Crystal  Symmetry  System  Functional  Remark  Result  experimental value
HP3-SiS₂  -  -4.5% uniaxial strain along [100]  DFT (PBE)  -  volume 22 Å³ per atom  unstrained SiS2 (I-42d): volume 21.34 Å³/atom (diffraction)
MgCd2ZnO4  P3m1  -4.5% biaxial strain in the (0001) plane  DFT (PBEsol)  -  energy relative to the unstrained cell 26.72 meV/atom; mean in-plane stress, positive in tension -7.046 GPa  -
Bi₂SeTe₂  -  2D slab  HSE06 hybrid DFT  doubtful  ionization potential 6.3 eV  -
VSnSe4  -  sheet, +1.5% biaxial strain in its plane  DFT (PBE)  -  density of states within about 0.2 eV of the Fermi level 0.502 states/eV per atom; spin polarisation near the Fermi level 61.44 %; largest spin moment on one atom 0.961 μB; energy relative to the unstrained cell 3.622 meV/atom; mean in-plane stress, positive in tension 1.041 N/m  -
Li6ZnO4  P42/nmc  +1.5% biaxial strain in the (001) plane  RPBE  -  lowest optical phonon at the zone centre (negative if imaginary) 129.3 cm⁻¹  -
ordered ZnSe₀.₅Te₀.₅  P4̄m2  -  DFT (PBE)  -  computed band gap 0.9 eV  ZnSe0.5Te0.5 (alloy, F-43m): band gap 2.3 eV
InGa3O6  Cm  -3% uniaxial strain along [100], other dimensions held  vdW-DF2  doubtful  hole mass (harmonic mean over directions) 3.175 m_e  -
WC-type NbN  P-6m2  at 8 GPa  PET-OMat-S (machine-learned potential)  -  lowest optical phonon at the zone centre (negative if imaginary) 542.2 cm⁻¹  -
SiC  P6₃/mmc  -  revTPSS  -  volume 8 Å³ per atom  SiC (24-layer polytype, R3m): volume 10.37 Å³/atom (diffraction)
VOF₃  P2₁/c  -1.5% biaxial strain in the (010) plane  PBE+D3(BJ)  -  energy relative to the unstrained cell 1.461 meV/atom; mean in-plane stress, positive in tension -0.671 GPa  -
BaSrSnTiO₆  Pmmm  -  r2SCAN meta-GGA  -  computed band gap 3.2 eV  -
ordered Zr₀.₇₅Ti₀.₂₅Si  Pm  -  r2SCAN meta-GGA  -  energy of formation -0.9 eV per atom  -
Sn₄Ge₃C₃  Imm2  -  DFT (PBEsol)  -  volume 20 Å³ per atom  -
Ti₂CS₂  I4/mmm  at 6 GPa  PBEsol+D3(BJ)-ATM  doubtful  density of states within about 0.2 eV of the Fermi level 0.300 states/eV per atom  -
La2Ru6SiGe3  P-6m2  -3.6% biaxial strain in the (0001) plane, other dimensions held  DFT (PBEsol)  -  mean distance to the nearest neighbour 2.533 Å; shortest distance from La to its first shell of neighbours 3.124 Å; longest distance from La to its first shell of neighbours 3.727 Å  -
Ga₂AlP₃  Imm2  -  PET-OMAD-S (machine-learned potential)  -  volume 20 Å³ per atom  -
In₂GaAlS₆  P6̄m2  -  DFT (PBEsol)  -  volume 21 Å³ per atom  -
VMoS2Se2  P3m1  -  PBE+D3(BJ)  -  spin polarisation near the Fermi level -38.43 %; largest spin moment on one atom 0.714 μB  -
ErAuH2F2  R3m  -  PBE+D3(BJ)  -  largest spin moment on one atom 2.733 μB  -
Co2NiSn2S2  C2/m  -  MACE-MPA-0 (machine-learned potential)  -  volume 16 Å³ per atom  -
CuGaO₂  P3m1  on the lattice of CuAlO2  DFT (PBEsol)  -  mean distance to the nearest neighbour 1.864 Å; mean distance from the Ga site to its 4 nearest neighbours 1.876 Å  -
SiO₂  Fd3̄m  -  HSE06@PBE  -  computed band gap 7.2 eV  SiO2 (quartz, P3121): band gap 9.0 eV (approximate)
Al₂TaVO₈  P2  -  PET-OMAD-S (machine-learned potential)  without LO-TO splitting  top optical phonon 839 cm⁻¹  -
Hf₂CSi  Pmmn  -  SCAN  doubtful: it includes the strain energy of another functional's geometry  energy of formation -0.7 eV per atom  -
Sr2NF  R-3m  -  optB88-vdW  -  volume 19 Å³ per atom  -
SnSi₂Ge₃  Cc  -  PET-MAD-S 1.6 (machine-learned potential)  -  shear modulus (Hill average) 40.13 GPa; Young's modulus (Hill average) 100.5 GPa; Poisson's ratio (Hill average) 0.252; Vickers hardness (empirical estimate) 6.060 GPa; longitudinal speed of sound in a polycrystal 5.121 km/s; transverse speed of sound in a polycrystal 2.949 km/s  -
nickeline (NiAs)  -  at 7.5 GPa  DFT (PBEsol)  -  lowest optical phonon at the zone centre (negative if imaginary) 134.6 cm⁻¹  -
Tl2SrPbI6  C2/m  -3% biaxial strain in the (001) plane  DFT (PBEsol)  -  energy relative to the unstrained cell 6.828 meV/atom; mean in-plane stress, positive in tension -0.977 GPa  -
VHf₂NbC₄  Pmmm  -3% biaxial strain in the (001) plane  DFT-LDA  -  density of states within about 0.2 eV of the Fermi level 0.360 states/eV per atom  -
wurtzite AlP  -  -  DFT (PBEsol)  -  density 2.343 g/cm³; mean distance to the nearest neighbour 2.369 Å; lattice constant a 3.866 Å; lattice constant c 6.347 Å; mean distance from the P site to its 4 nearest neighbours 2.371 Å  AlP (cubic, F-43m): density 2.4 g/cm³ (300 K)
Cu₂AlGaO₄  P3̄m1  -  DFT (PBEsol)  -  mean electron mass 0.54 electron masses  -
Mg4GeSiO8  P3m1  -  DFT (PBEsol)  -  elastic Debye temperature 641.1 K  -